Calculated properties

Crystal  Space group  Case  Theory  Volume [Å³ per atom]  observed
BeCN2  I-4m2  +1% uniaxial strain along [001]  PET-OMat-S (machine-learned potential)  9.6  -
Au₃Cs₃P₂  R3̄m  uniaxial strain ε = +2.25% along [112̄0]  HSE06  33.7  -
La4PdAg3  P4/mmm  -  MACE-MPA-0 (machine-learned potential)  27.3  -
AgAsCuO₄  I4̄  -  r2SCAN  13.5  -
As₂GaIn₅Sb₄  C2  +3% equibiaxial strain in (001)  PET-OMAD-S (machine-learned potential)  32.2  -
Al₄As₃P  Amm2  P = 2 GPa  GFN1-xTB (tight binding)  21.0  -
As2SSe2  R-3m  -3% biaxial strain in the (0001) plane  rVV10  22.5  -
carbon bisulfide  Cmce  P = 6 GPa  rev-vdW-DF2  18.2  -
Zn6MgS6Se  R3m  -  PBEsol  20.1  -
boron nitride  F4̄3m  uniaxial strain ε = -1% along [111]  LDA  5.7  unstrained BN (F-43m): volume = 5.91 Å³/atom (diffraction)
AuCaPbZn₂  I4mm  -  rMS-RPBEl  22.6  -
AsLi₂Rb  R3̄m  -  PET-MAD-S 1.6 (machine-learned potential)  25.4  -
BiNbSi  P4/nmm  -  optB88-vdW  20.5  -
Sc2Ge  P63/mmc  -  HSE06  19.6  -
iron cyanamide  R3̄m  -  PBEsol  9.6  FeCN2 (P63/mmc): volume = 10.87 Å³/atom (293 K, diffraction)
BaBiRb  P6₃/mmc  -  MACE-MPA-0 (machine-learned potential)  43.3  -
Na2GaAlO4  I-4  -  HSE06  12.6  -
CuIO₆Sr  P312  uniaxial strain ε = +1.5% along [11̄00]  r2SCAN  13.7  -
Hg₂MgS₆Zn₃  Cm  -  HSE06  22.3  -
CaAg2SnSe4  I-4  -  PET-MAD-S 1.6 (machine-learned potential)  29.6  -
hexagonal lanthanum sesquioxide  -  uniaxial strain ε = +1.5% along [112̄0]  r2SCAN  16.5  unstrained La2O3 (Ia-3): volume = 18.62 Å³/atom (diffraction)
AlBNP  P3m1  uniaxial strain ε = -2% along [11̄00]  PET-MAD-S 1.6 (machine-learned potential)  11.3  -
Ga₃LaSc₂  P4/mmm  +0.8% equibiaxial strain in (001)  r2SCAN  21.3  -
Ba2WO5  Pnma  -  PET-MAD-S 1.6 (machine-learned potential)  15.3  -